DFT results

trigonal AlCu2InS4 in #164 by SevenNet-l3i5 (machine-learned potential) -> bulk modulus B 66 GPa
cubic In2O7Os2 in #227 by SevenNet-0 (machine-learned potential) (remark: without LO-TO splitting) -> top zone-centre optical mode 634 cm⁻¹
monoclinic Cl8Ge3 in #14, uniaxially strained by -1.6% along [010] by rev-vdW-DF2 -> unit-cell edge length a 6.919 Å, unit-cell parameter b 6.180 Å, c-axis length 13.29 Å, ρ 3.142 g cm⁻³, average nearest-neighbour interatomic distance 2.368 Å, minimum distance from Ge to its nearest neighbors 2.266 Å
Sn2S3Se, sheet by LDA (remark: doubtful: the gap is so narrow that the bands may be inverted) -> hole conductivity effective mass (directional harmonic mean) 0.316 m_e
monoclinic C2Mo3V in #7, -1% isotropic strain within the (001) plane by PET-OMAD-S (machine-learned potential) -> cell volume per atom 11.7 A^3/atom
tetragonal MoO5Sn in #107, at 1.5 GPa by PBE -> unit-cell edge length a 5.318 Å, c-axis length 9.258 Å, ρ 3.738 g cm⁻³, average nearest-neighbour interatomic distance 1.855 Å, average distance from the Mo site to its 5 nearest neighbors 1.841 Å
monoclinic CdMnSSe in #8 by PBEsol (remark: doubtful: the gap is so narrow that the bands may be inverted) -> hole conductivity effective mass (directional harmonic mean) 0.169 m_e
NbP in I41md by PET-OMat-S (machine-learned potential) (remark: without LO-TO splitting) -> top zone-centre optical mode 367 cm⁻¹ [observed: highest zone-centre phonon 391 cm⁻¹ (single crystal, Raman at room temperature)]
wurtzite BN, uniaxially strained by +1% along [11-20] by LDA -> theoretical smallest direct gap 8.053 eV [observed: BN (hexagonal (layered), P63/mmc): smallest direct gap 6.42 eV (film, 300 K, photocurrent excitation spectroscopy)]
tetragonal CoPdSi2W8 in #89 by PBEsol -> ρ 16.15 g cm⁻³, average nearest-neighbour interatomic distance 2.499 Å, unit-cell edge length a 5.971 Å, c-axis length 4.881 Å, average distance from the Pd site to its 10 nearest neighbors 2.564 Å
tetragonal HfNbO6Sr2 in #123 by WC -> cell volume per atom 13.5 A^3/atom
monoclinic HfSi4Ti3 in #6 by PBEsol -> electronic DOS in a window of about ±0.2 eV centered on the Fermi energy 0.303 states/eV per atom
rhombohedral AlGaSb2 in #160, uniaxially strained by -0.75% along [0001] by PBEsol -> lowest zone-center optical phonon frequency (negative if imaginary) 42.81 cm⁻¹
orthorhombic AlHO2 in #31 by PBEsol -> theoretical smallest direct gap 6.026 eV
B1 CsI by PET-OMAD-S+D3(BJ) (machine-learned potential) -> bulk modulus B 12 GPa [observed: CsI (cubic, Pm-3m): bulk modulus 13 GPa (293 K, polycrystal average from single-crystal data)]
tetragonal Hf3O8V in #115, at 6 GPa by LAK -> largest local magnetic moment (spin contribution) 1.099 μB